PBE+D3(BJ) gives KInS<sub>2</sub> in #166 a calculated smallest direct gap of 2.138 eV.
DFT (PBE) predicts that a (10-10)-oriented NiAs-type chromium antimonide surface in #194 (3.4 Å film) has a density of states within about 0.2 eV of the Fermi level of 0.931 states/eV per atom, a spin polarisation near the Fermi level of 29.78 % and a largest spin moment on one atom of 3.694 μB.
DFT (PBEsol) predicts that a 2D form of ReSTe in #160 (1 layer) (remark: doubtful) has a work function of 4.72 eV.
rev-vdW-DF2 predicts that a 2D form of alpha-germanium monoselenide in #62 (2 layers) has a cleavage energy of 0.50 J/m².
Experimentally, WS2 (R3m) has an electron affinity of 3.62 eV (film, 1 layer, inverse photoemission with UPS). DFT-LDA predicts that a 2D form of tungsten disulphide in #194 (1 layer) has an electron affinity of 4.03 eV.
DFT (r2SCAN) gives a (100)-oriented nickel monoaluminide surface in #12 (21.4 Å film) a mean distance to the nearest neighbour of 2.430 Å, a distance between the film's outermost nuclei of 19.76 Å and a shortest distance between two atoms of 2.385 Å.
DFT (r2SCAN) gives OsRuB<sub>4</sub> in #25 a density of states within about 0.2 eV of the Fermi level of 0.190 states/eV per atom.
PET-MAD-S 1.6+D3(BJ) (machine-learned potential) gives neutral antisite selenium on the tellurium sublattice (Se<sub>Te</sub>) in a sheet of InGaSeTe (36-atom cell, from the pure elements) a defect formation energy of -0.65 eV.
PW91 predicts that zirconium on the niobium site (Zr<sub>Nb</sub>) in CuNbO<sub>3</sub> in #167 (1 in 8) (remark: doubtful: it includes the strain energy of another functional's geometry) has a substitution energy of -1.47 eV.
DFT (PBEsol) predicts that HfTi<sub>2</sub>Nb<sub>3</sub>C<sub>6</sub> in #12 has a calculated band gap of 0.00 eV.
When undoped Si3N4 (P31c) is measured, the optical gap is 5.6 eV (powder, diffuse reflectance edge). HSEsol gives Bi substituting for Si (site 2 of 2) in α-Si3N4 in P31c (1 in 12) a calculated widest gap near the Fermi level of 2.518 eV and a calculated gap between filled and empty levels of 0.000 eV.
DFT (PBE) gives MoRu<sub>2</sub>Co in #123 a lattice constant a of 3.783 Å and a lattice constant c of 3.739 Å.
DFT (PBEsol) gives Sn<sub>3</sub>Si<sub>5</sub> in #215 a hole mass (harmonic mean over directions) of 0.159 m_e, a shear modulus (Hill average) of 41.79 GPa, a Young's modulus (Hill average) of 104.1 GPa, a highest zone-centre vibration of the computed cell of 423.9 cm⁻¹ and an energy of mixing from Si and Sn in the Fd-3m structure of 136.0 meV/atom.
HSE06@PBE gives a 2D form of germanium monosulfide an electron affinity of 3.05 eV.
vdW-DF-cx gives a neutral copper vacancy (V<sub>Cu</sub>) (site 1 of 6) in Cu<sub>6</sub>SeS<sub>5</sub> in #156 (36-atom cell, from the pure elements) (remark: doubtful: it includes the strain energy of another functional's geometry) a defect formation energy of 0.31 eV.
DFT (r2SCAN) gives a (11-20)-oriented LuAuGe surface in #186 (6.5 Å film) a calculated band gap of 0.00 eV.